Computed values

SrSbH in P1 was studied in DFT-r2SCAN, where its volume equals 25.7 Å³/atom.
Within DFT-r2SCAN, bismuth oxytelluride in I4/mmm is found to have a volume of 20.4 Å³/atom.
V4Cr5 in C2/m was studied in SevenNet-l3i5 (machine-learned potential), where its volume equals 12.3 Å³/atom.
B3 magnesium selenide was studied in DFT-PBEsol, where its volume equals 26.1 Å³/atom.
Cr12Fe2Ru in I4/m was studied in PET-OMat-S (machine-learned potential), where its volume equals 11.6 Å³/atom.
Cd3Zn2Se3TeS in Cm was studied in PET-OMat-S (machine-learned potential), where its volume equals 27.6 Å³/atom.
TaNb2Si4Ge2 in P1 was studied in DFT-PBEsol, where its volume equals 14.8 Å³/atom.
CuZn8 in I4/mmm was studied in DFT-r2SCAN, where its volume equals 13.8 Å³/atom.
Within r2SCAN+D3(BJ)-ATM, CuP4 in P21/c is found to have a volume of 16.5 Å³/atom.
RuBiO4 in Cmcm was studied in SevenNet-0 (machine-learned potential), where its volume equals 13.5 Å³/atom.
Ba2CaMgN8 in C2 was studied in DFT-PBEsol, where its volume equals 15.5 Å³/atom.
Within DFT-PBEsol, CmCl3 in P63/m is found to have a volume of 24.0 Å³/atom.
ScSeS in P-1 was studied in DFT-r2SCAN, where its volume equals 21.5 Å³/atom.
Within PET-MAD-S 1.6 (machine-learned potential), Ag2SeS3 in Cc is found to have a volume of 22.9 Å³/atom.
Sn2Ge2Si9C in Cm was studied in DFT-HSE06, where its volume equals 20.3 Å³/atom.
Within MACE-MPA-0 (machine-learned potential), SnSi2N4 in Pm is found to have a volume of 12.4 Å³/atom.
Within vdW-DF2, Sc3Cu3Se4S2 in Cm is found to have a volume of 22.1 Å³/atom.
Within SOGGA11, CoSiGe in F-43m is found to have a volume of 14.3 Å³/atom.
Ag2CuGa2 in I4mm was studied in DFT-PBEsol (remark: doubtful: it relaxed to a cell whose proportions differ from the given one's by over 8%), where its volume equals 15.4 Å³/atom.
Within DFT-PBEsol, InGaAs2 in Amm2 is found to have a volume of 21.1 Å³/atom.
Within DFT-PBEsol, LaNi2GeSb in P4/nmm is found to have a volume of 18.1 Å³/atom.
Within DFT-HSE06, Rb2CuVS4 in Fddd is found to have a volume of 27.6 Å³/atom. Measurements on it find a volume of 26.55 Å³/atom (293 K, diffraction).
Within vdW-DF3-opt2, CsRbIn2As2O in Cm is found to have a volume of 28.5 Å³/atom.
Within PET-MAD-S 1.6 (machine-learned potential), Sc2GaF9 in P-3m1 is found to have a volume of 15.3 Å³/atom.
Within DFT-HSE06, magnesium cyanamide in P63/mmc is found to have a volume of 10.9 Å³/atom.
Within DFT-r2SCAN, BaGe7As12 in R-3 is found to have a volume of 24.5 Å³/atom.
Pb4MgSe5 in I4 was studied in DFT-r2SCAN, where its volume equals 28.0 Å³/atom.
BaSr2Au3In9 in Fmm2 was studied in DFT-r2SCAN, where its volume equals 26.9 Å³/atom.
Within DFT-r2SCAN, Ba2Hf3O8 in C2/m is found to have a volume of 16.3 Å³/atom.
TmAu2 in I4/mmm was studied in DFT-r2SCAN, where its volume equals 20.8 Å³/atom. When it is measured, the volume is 19.69 Å³/atom (diffraction).
Within DFT-r2SCAN, La3Ag2Al4 in C2/m is found to have a volume of 24.4 Å³/atom.
CsKLiAlH6 in F-43m was studied in DFT-r2SCAN, where its volume equals 13.5 Å³/atom.